- La2Y3PdPt (space group P-1), +1.5% biaxial strain in the (001) plane: r²SCAN longest distance from Y to its first shell of neighbours 2.982 Å, strain normal to the (001) plane -1.651 %
- In4SeS (space group R-3m): TASK density of states within about 0.4 eV of the Fermi level 0.265 states/eV per atom
- YFeB (space group P4/nmm): WC density of states within about 0.2 eV of the Fermi level 1.040 states/eV per atom, spin polarisation near the Fermi level -16.16 %, largest spin moment on one atom 0.683 μB
- MgMnRu<sub>2</sub> (space group R-3m): PBEsol+DMFT largest lasting moment of a d shell in the paramagnet 2.693 μB, largest instantaneous moment of a d shell 3.086 μB
- B2 MnPd (space group Pm-3m), -1% biaxial strain in the (111) plane: GGA-PBEsol (remark: not the ground state) lattice constant a 3.056 Å, density 9.392 g/cm³, mean distance to the nearest neighbour 2.636 Å, shortest distance from Mn to its first shell of neighbours 2.636 Å, longest distance from Mn to its first shell of neighbours 2.676 Å, strain normal to the (111) plane 0.689 % [measured: unstrained MnPd (β, CsCl type, Pm-3m): a = 3.16 Å (approximate)]
- Cu5PS4Cl2 (space group Amm2): DFT-LDA (remark: doubtful: it includes the strain energy of another functional's geometry) formation energy -0.43 eV/atom
- lead metaborate (space group Cccm): HSE onset of strong absorption (10 per μm) 4.418 eV, reflectance at 589 nm 10.11 %, refractive index at 589 nm 1.932, extinction coefficient at 589 nm 0.000, refractive index at 193 nm 2.180, extinction coefficient at 193 nm 0.306
- CoCu<sub>4</sub>Al<sub>2</sub> (space group R-3m): HSEsol (remark: doubtful) volume 12.3 Å³/atom
- CuTaF<sub>6</sub> (space group P4<sub>2</sub>/mcm): PET-MAD-S 1.6 (machine-learned potential) volume 12.6 Å³/atom
- RhPd3 (space group Pmmn), on the lattice of RhNi3: GGA-PBEsol bulk modulus 665 GPa
- Cu<sub>2</sub>Cr<sub>3</sub>TaS<sub>8</sub> (space group R-3m): GGA-PBEsol (remark: not the ground state) volume 16.7 Å³/atom
- SrZrIrAl (space group F-43m): r²SCAN elastic constant C44 11.96 GPa, Poisson's ratio (Hill average) 0.415, longitudinal speed of sound in a polycrystal 4.073 km/s, transverse speed of sound in a polycrystal 1.556 km/s, elastic Debye temperature 195.4 K
- LaIrCoO6 (space group P312): HSE (remark: doubtful: it includes the strain energy of another functional's geometry) formation energy -1.64 eV/atom
- Sr<sub>2</sub>AlGaSn<sub>2</sub>H<sub>2</sub> (space group P3m1): GGA-PBEsol calculated smallest direct gap 0.822 eV
- Co<sub>2</sub>BiAsS<sub>2</sub> (space group P2<sub>1</sub>), on the lattice of Ir2BiAsS2: r²SCAN hole mass (harmonic mean over directions) 0.555 m_e
- CoPd2Ni5 (space group Cmmm): PET-OMat-S (machine-learned potential) volume 12.0 Å³/atom
- IrCu<sub>4</sub>Al<sub>5</sub> (space group C2/m): MACE-MPA-0 (machine-learned potential) formation energy -0.37 eV/atom
- Mg<sub>4</sub>CoSTe<sub>4</sub> (space group I-4): r²SCAN magnetic moment 0.30 μB/atom
- Cs<sub>4</sub>Cu<sub>2</sub>PBi (space group Amm2): GGA-PBEsol (remark: doubtful) electron effective mass 0.29 m_e
- Mg<sub>4</sub>Cu<sub>2</sub>S<sub>5</sub>O (space group C2/m): HSE (remark: doubtful: it includes the strain energy of another functional's geometry) formation energy -0.97 eV/atom
- Ti<sub>2</sub>Cu<sub>3</sub> (space group I4/mmm), +1% biaxial strain in the (001) plane: HSE density of states within about 0.2 eV of the Fermi level 0.440 states/eV per atom, spin polarisation near the Fermi level -1.12 %
- titanium orthosilicate (space group F-43m): rigid-ion Morse (force field) (remark: without LO-TO splitting) highest zone-center phonon 1057 cm-1
- MoPt<sub>2</sub> (space group Immm), at 4 GPa: rev-vdW-DF2 density of states within about 0.2 eV of the Fermi level 0.604 states/eV per atom, mean Fermi velocity 5.425 10⁵ m/s
- Zr<sub>3</sub>GeO<sub>8</sub> (space group I-42m), +0.8% uniaxial strain along [001]: HSE lattice constant a 4.995 Å, lattice constant c 10.54 Å, density 5.990 g/cm³, mean distance to the nearest neighbour 1.940 Å, shortest distance from Zr to its first shell of neighbours 2.040 Å, longest distance from Zr to its first shell of neighbours 2.227 Å [measured: unstrained Zr3GeO8 (I-42m): a = 5.005, c = 10.452 Å (diffraction)]